Simulation summary

Compound, Space group, System, experiment, Theory, Remark, Result
palladium diselenide, "Pnnm, No. 58", -, "PdSe2 (Pbca): band gap = 0.4 eV (powder, resistivity)", HSE12, -, calculated band gap 0.00 eV
ThCr2Si2-type BaCu2S2, -, +1.5% uniaxial strain along [110], unstrained BaCu2S2 (Pnma): volume = 19.51 Å³/atom (diffraction), vdW-DF-cx, -, cell volume per atom 18.9 A^3/atom
Sc5Al, P-62m, -, -, HSE06, -, calculated band gap 0.00 eV
ordered Hg0.75Zn0.25S, "P-43m, No. 215", P-43m order, -, HSE06, -, lattice parameter a 5.800 Å; calculated density 6.769 g/cm^3; average nearest-neighbor distance 2.443 Å
CdZrN2, I41/amd, +0.5% uniaxial strain along [001], -, PET-OMAD-S (machine-learned potential), -, E_strained − E_unstrained 0.105 meV atom⁻¹; applied uniaxial stress (σ > 0 for tension) 0.567 GPa
Sc2Pt6B, "Fm-3m, No. 225", -, -, SCAN, doubtful: it includes the strain energy of another functional's geometry, E_form -1.09 eV per atom
bcc elemental tantalum, -, -0.5% biaxial strain in the (111) plane, -, EAM (force field), -, E_strained − E_unstrained 0.868 meV atom⁻¹; mean in-plane normal stress in the tension-positive convention -1.534 GPa
orthorhombic benzene (C6H6), -, -, -, r²SCAN+D3(BJ), -, orientationally averaged effective hole mass (harmonic average) 2.435 m0
CoRuNiSi6, P3m1, -, -, HSE12s, -, calculated band gap 0.00 eV
B3AlAs4, "Amm2, No. 38", -, -, PBEsol, -, bulk modulus B_0 111 GPa
ZrSnO4, "Pmm2, No. 25", -, -, PBEsol, -, cell volume per atom 12.5 A^3/atom
Hf3NiCo2, "P-3m1, No. 164", -, -, PBEsol+DMFT, -, largest long-lived d-shell local moment in the paramagnetic state 0.379 μB; largest unscreened (instantaneous) d-shell local moment 1.476 μB; m*/m_band 1.431
CaInBr3, "R3m, No. 160", -, -, r2SCAN, -, electron effective mass m* 0.62 m0
Pb4Sn3S7, "Imm2, No. 44", -, -, PET-OMAD-S (machine-learned potential), -, cell volume per atom 24.8 A^3/atom
MnPt7, "R-3m, No. 166", -, -, WC, -, largest atomic spin magnetic moment 3.892 μB
Zn7BeSe7Te, P3m1, -, -, r2SCAN, -, orientationally averaged effective hole mass (harmonic average) 0.336 m0